{"compound": "chromium monogermanide (CrGe)", "space_group": "#191", "system": "(10-10) surface plane, 10.0 Å thin film", "method": "r2SCAN meta-GGA", "average nearest-neighbor distance [Å]": 2.398, "geometric slab thickness excluding atomic radii [Å]": 8.703, "shortest interatomic distance d_min [Å]": 2.299}
{"compound": "ZrTaIr₆", "space_group": "#123", "system": "neutral Ta vacancy, periodic cell with 32 atoms", "method": "HISS", "mean density of states in a window of roughly ±0.4 eV centred on EF [states/eV per atom]": 0.483}
{"compound": "CaIn₂TiO₆", "space_group": "#146", "system": "neutral Ti vacancy, supercell size: 40 atoms, reference: pure elements", "method": "r²SCAN+D3(BJ)", "ΔEf [eV]": 16.48}
{"compound": "γ2-Mn5Al8", "space_group": "R3m", "system": "Mg substituting for Mn (next to 6 Al and 6 Mn), 1 in 10", "method": "r²SCAN+rVV10", "remark": "doubtful", "total spin moment per cell [Bohr magnetons]": 26.15}
{"compound": "Cd2HgZn2S5", "space_group": "Cm", "method": "DFT (PBEsol)", "computed band gap Eg [eV]": 0.88}
{"compound": "SnGe₉Si₆", "space_group": "#160", "system": "neutral Si vacancy (site 4 of 6), periodic cell with 48 atoms", "method": "r2SCAN meta-GGA", "remark": "doubtful: a label or description may not fit the structure that was computed", "average outward relaxation of the first-neighbor shell around the defect [Å]": -0.574, "displacement d_max of the most displaced host atom [Å]": 2.061}
{"compound": "YIrBi", "space_group": "#189", "system": "(10-10) surface plane, 19.7 Å thin film", "method": "DFT (PBEsol)", "mean density of states in a window of roughly ±0.2 eV centred on EF [states/eV per atom]": 0.543}
{"compound": "InGa₅Sb₃As₃", "space_group": "#25", "method": "PET-MAD-S 1.6 (machine-learned potential)", "mean atomic volume [Å^3/atom]": 26.6}
{"compound": "tetragonal silicon(IV) sulfide", "method": "r2SCAN meta-GGA", "lattice parameter a [Å]": 5.543, "lattice constant c [Å]": 8.697, "measured": "a = 5.42, c = 8.718 Å (diffraction)"}
{"compound": "Ta₃Nb₄", "space_group": "#139", "system": "(1 1 0) surface plane, 9.3 Å thin film", "method": "r2SCAN meta-GGA", "work function φ [eV]": 4.73}
{"compound": "Ba₈LaYO₁₀", "space_group": "#75", "method": "SevenNet-0 (machine-learned potential)", "mean atomic volume [Å^3/atom]": 21.1}
{"compound": "Ta₂NbP₃", "system": "(10-10) slab, ~10 Å thick ({11-20} of the parent hexagonal lattice), outermost Ta replaced by W", "method": "DFT (PBEsol)", "mean density of states in a window of roughly ±0.2 eV centred on EF [states/eV per atom]": 0.622}
{"compound": "CsLiMgS₂", "space_group": "#119", "system": "neutral Cs vacancy, supercell size: 25 atoms, reference: pure elements", "method": "optPBE-vdW", "remark": "doubtful: it includes the strain energy of another functional's geometry", "ΔEf [eV]": 3.91}
{"compound": "Hf₄ZrCu", "space_group": "#123", "method": "MACE-MPA-0 (machine-learned potential)", "remark": "without LO-TO splitting", "ω_max(Γ) [1/cm]": 126}
{"compound": "Ta2Si", "space_group": "I4/mcm", "system": "K substituting for Ta, 1 in 16", "method": "AM05", "remark": "doubtful: it includes the strain energy of another functional's geometry", "energy of substitution [eV]": 6.02}
{"compound": "tantalum(IV) selenide (TaSe₂)", "space_group": "#187", "system": "La replacing Ta (site 2 of 3), 1/16 substitution", "method": "r2SCAN meta-GGA", "remark": "doubtful: the cells may differ in a second way, such as a distortion that only some of them made, so their differences needn't come from the stated change", "mean density of states in a window of roughly ±0.4 eV centred on EF [states/eV per atom]": 0.528}
{"compound": "Ruddlesden–Popper Sr₃Ti₂O₇", "space_group": "#139", "system": "Na replacing Sr (12-fold site), 1/6 substitution", "method": "r2SCAN meta-GGA", "total spin moment per cell [Bohr magnetons]": 0.999, "maximum site-projected spin moment [Bohr magnetons]": 0.176}
{"compound": "hafnium triselenide (HfSe₃)", "space_group": "#11", "system": "Co replacing Se (site 1 of 3), 1/24 substitution", "method": "PBEsol+DMFT", "largest screened d-shell local moment in the paramagnetic phase [Bohr magnetons]": 1.878, "largest instantaneous d-shell magnetic moment [Bohr magnetons]": 2.013}
{"compound": "Mg₄IrCu", "space_group": "#97", "system": "Pb replacing Mg, 1/32 substitution", "method": "HSE06 hybrid DFT", "mean density of states in a window of roughly ±0.4 eV centred on EF [states/eV per atom]": 0.234}
{"compound": "Ta6Ir5Ru3Al2", "space_group": "I4mm", "method": "r2SCAN meta-GGA", "mean density of states in a window of roughly ±0.4 eV centred on EF [states/eV per atom]": 0.647}
{"compound": "Ag₃PTe₄", "space_group": "#31", "method": "PET-OMat-S (machine-learned potential)", "formation energy from the elements [eV/atom]": 0.00}
{"compound": "KNaPdS₂", "space_group": "#36", "system": "neutral Na vacancy, supercell size: 50 atoms, reference: pure elements", "method": "PET-OMat-S (machine-learned potential)", "ΔEf [eV]": 1.81}
{"compound": "Sr₃Ga₃Ge₂TaO₁₄", "space_group": "#150", "system": "Al replacing Ge, 1/4 substitution", "method": "r2SCAN meta-GGA", "total spin moment per cell [Bohr magnetons]": 1, "maximum site-projected spin moment [Bohr magnetons]": 0.425}
{"compound": "PdNb₂S₆", "space_group": "#12", "system": "Cl replacing S (site 1 of 3), 8.33% Cl doping", "method": "HSE06+D3(BJ)", "mean density of states in a window of roughly ±0.4 eV centred on EF [states/eV per atom]": 0.146}